Simulation summary

* CaZn₂Sb₂(112̄0) slab (P3̄m1, No. 164), 4.4 Å slab: DFT (LDA) specific surface energy 0.58 J m⁻²
* TaAs₂(110) slab (C2/m, No. 12), 6.2 Å slab: DFT-PBEsol workfunction 4.97 eV
* AlInO3 (R3c): MACE-MPA-0+D3(BJ) (machine-learned potential) mean atomic volume 10.3 A^3/atom
* ZrGeSi₄N₈ (Pm, No. 6): GFN1-xTB (tight binding) bulk modulus B0 126 GPa
* RuSbAs (Pmn2₁, No. 31), P-on-As substitution (P_As), biaxially strained by -1% in the ordered crystal's own (010) plane, 1 out of 8: DFT-PBE cell length a 3.092 angstrom, b 6.501 angstrom, lattice parameter c 5.693 angstrom, average of the 4 shortest interatomic distances from the doping site 2.456 angstrom, ΔV/V (per-atom volumes) -0.405 %
* half-Heusler TiNiSn(110) slab, 4.1 Å slab: DFT-PBE E_vac − E_CBM 3.96 eV
* monoclinic Ag₂CO₃(001) slab, 10.0 Å slab: DFT-PBE calculated Eg (direct) 1.175 eV
* α-GeSe, two-dimensional crystal, 1L: DFT (LDA) calculated Eg (direct) 0.832 eV; vs observed: GeSe (Pnma): smallest direct gap = 1.52 eV (nanostructure, 4 layers, diffuse reflectance)
* A15 V₃Al, Ga-on-Al substitution (Ga_Al), 25% Ga-doped: DFT-PBE (remark: doubtful) DOS within ~0.4 eV of EF 1.462 states/eV per atom, electron spin polarization in an energy window around EF -3.78 %, M_tot per cell 2.304 μ_B
* HgZnSeTe (R3m, No. 160), Cu-on-Hg substitution (Cu_Hg), 1 in every 7 substituted: DFT-PBEsol (remark: doubtful) energy of substitution 0.49 eV
* RbCuTiPN (Pmm2, No. 25): rev-vdW-DF2+U (remark: doubtful: it includes the strain energy of another functional's geometry) ΔH_mix relative to RbCuTiN₂ (P4̄m2) and RbCuTiP₂ (P4̄m2) 20.66 meV atom⁻¹
* CdZnAsI(112̄0) slab (R3m, No. 160), 8.9 Å slab: DFT-PBEsol ionisation energy 5.24 eV
* HfScW₂VMo (Cm, No. 8): PET-MAD-S 1.6 (machine-learned potential) transverse acoustic velocity vT in polycrystalline form 2.491 km s⁻¹, θD from the mean sound velocity 317.9 K
* LiYAlSi₂ (Imm2, No. 44), neutral Li-on-Al antisite defect (Li_Al), 35-atom supercell, elemental reference states: RPBE (remark: doubtful: it includes the strain energy of another functional's geometry) E_form 0.03 eV
* rhombohedral Bi₂Se₃ (R3̄m, No. 166), two-dimensional crystal, 1L: r2SCAN+D3(BJ) calculated energy gap 1.27 eV; vs observed: Bi2Se3 (tetradymite-type layered, R-3m): optical gap = 0.63 eV (few layers, film, 3 layers, optical absorption)
* MoSSe (P6̄m2, No. 187): rev-vdW-DF2 cell length a 3.233 angstrom, lattice parameter c 12.67 angstrom